- CsMgAuSe2 (space group P2/c): TASK effective mass of electrons 0.46 m_e
- HfZrSi4C6 (space group Cm): PET-MAD-S 1.6 (machine-learned potential) (remark: without LO-TO splitting) top zone-centre optical mode 813 1/cm
- BSi₂As (space group I-42d), +1.5% equibiaxial strain in (001), other strain components zero: hybrid DFT (HSE06) minimum optical phonon frequency ω_min at the Γ point (imaginary modes negative) 158.6 1/cm
- K₂SrOsO₆ (space group Fm-3m): r²SCAN+D3(BJ) (remark: doubtful) reciprocal of the direction-averaged inverse hole effective mass 2.766 m_e
- TaTiSi₄ (space group Amm2), lattice fixed to that of ZrTiSi₄: DFT (r2SCAN) λe-ph 0.729, mean free path of electrons at 300 K 3.398 nm
- PdAuCuIn (space group Pmmm): DFT-PBEsol VRH Poisson's ratio 0.375, aggregate compressional wave velocity VP 4.050 km s⁻¹, transverse elastic wave velocity in the polycrystal 1.810 km s⁻¹, Debye temperature ΘD from the average sound velocity 242.9 K
- Mo₂SnC (space group P-6m2), lattice fixed to that of Mo₂GaC: mBEEF N(E) within ~0.2 eV of EF 0.705 states/eV per atom, Fermi-surface average of vF 4.584 10⁵ m/s
- Ir₂PtCuAl₂ (space group C2): hybrid DFT (HSE06) calculated electronic band gap 0.0 eV
- ordered Rb₀.₅K₀.₅AuSe₀.₅S₀.₅ (space group Amm2), biaxially strained by +0.5% in the (001) plane: DFT (r2SCAN) first-shell S bond distance (max.) 2.319 Å, out-of-plane strain ε⊥ for the (001) orientation -0.346 %
- ordered Ge₀.₅SiSn₀.₅C (space group P3m1): DFT (LDA) (remark: doubtful: it includes the strain energy of another functional's geometry) E_form 0.5 eV/atom
- AgGa₂Ge₅ (space group Fmmm): MS-PBEl (remark: doubtful: it includes the strain energy of another functional's geometry) E_form 0.2 eV/atom
- Tl₂BaPtO₄ (space group I-4m2): optB88-vdW E_form -1.3 eV/atom
- NaTaN2 (space group R-3m), at 5 GPa: DFT (r2SCAN) calculated electronic band gap 1.6 eV
- SnGe₄Si (space group Imm2), pressurized to 4.5 GPa: HSE12s calculated electronic band gap 0.7 eV
- InSe (space group C2/m), biaxially strained by +1.5% in the (100) plane: HSE06+D3 atomic volume 29 Å3/atom
- YAgTeSe (space group Cmm2): MACE-MPA-0 (machine-learned potential) atomic volume 27 Å3/atom
- CaAg₃Ge (space group P4mm): DFT-PBEsol minimum optical phonon frequency ω_min at the Γ point (imaginary modes negative) 76.73 1/cm, ρph(300 K) in the ab plane 23.60 uOhm cm, phonon-induced electrical resistivity in the c direction at 300 K 23.28 uOhm cm, λe-ph 0.523, mean free path of electrons at 300 K 6.199 nm
- YNbSe₄ (space group I4₁/a): HSE12s calculated Eg^dir 1.096 eV
- Pd₃FeCu₂ (space group P4/mmm): MS-B86bl N(E) within ~0.2 eV of EF 0.412 states/eV per atom, near-EF spin polarization -46.93 %, maximum local spin moment 3.342 μ_B
- SrZrAu2 (space group P4/mmm): vdW-DF2 N(E) within ~0.2 eV of EF 1.121 states/eV per atom, Fermi-surface average of vF 2.797 10⁵ m/s
- A15 V₃Au, biaxially strained by +1.2% in the (001) plane: DFT-PBEsol atomic volume 14 Å3/atom [experiment: unstrained V3Au (Pm-3m): volume = 15.57 Å³/atom (diffraction)]
- Mg₂ScAg (space group F-43m): WC N(E) within ~0.2 eV of EF 0.626 states/eV per atom, Fermi-surface average of vF 4.018 10⁵ m/s
- Nb₃Mo₃IrAl (space group R3): DFT-PBEsol (remark: doubtful) bulk resistivity at room temperature 225 uOhm cm
- Sn2Zn4SeTe5 (space group P3m1): DFT-PBEsol E_form -0.2 eV/atom